Ge2 Ni5 Ru3 Si2 (P3m1), (0001)-plane biaxial strain: +0.8%; DFT (PBEsol); V/N: 12.0 Å³ per atom
ordered InP0.5As0.5 (P3m1), P3m1-ordered, unlike-pair fraction 12%; DFT (PBEsol); V/N: 26.8 Å³ per atom
ScB7N8 (Imm2); PBE+D3(BJ); V/N: 9.5 Å³ per atom
Ge1 Ta1 (F-43m); PET-OMat-S (machine-learned potential); V/N: 24.9 Å³ per atom
ordered CdSe0.25Te0.75 (R3m), at 2 GPa; Stillinger-Weber (force field); V/N: 31.0 Å³ per atom
Ga1 Mn3 (Pm-3n); DFT (r2SCAN) (remark: doubtful); V/N: 15.4 Å³ per atom
ordered Ge0.5Si2.5N4 (Pm), (001)-plane biaxial strain: -2%; DFT (r2SCAN); V/N: 10.4 Å³ per atom
InGaTe2 (P-6m2); PET-OMat-S+D3(BJ) (machine-learned potential); V/N: 32.4 Å³ per atom
ordered AlP0.4As0.6 (I-4m2), -2% [100] uniaxial strain; MACE-MPA-0 (machine-learned potential); V/N: 22.1 Å³ per atom
TiGeO4 (Cmmm); SevenNet-0 (machine-learned potential); V/N: 10.3 Å³ per atom
alpha-Si3N4, (0001)-plane biaxial strain: +1%; DFT (PBEsol); V/N: 10.7 Å³ per atom; vs measured: unstrained Si3N4 (P31c): volume = 10.49 Å³/atom (diffraction)
ordered Ta0.5Nb0.5Al3 (C2/m), +2.4% [001] uniaxial strain; DFT (r2SCAN); V/N: 15.9 Å³ per atom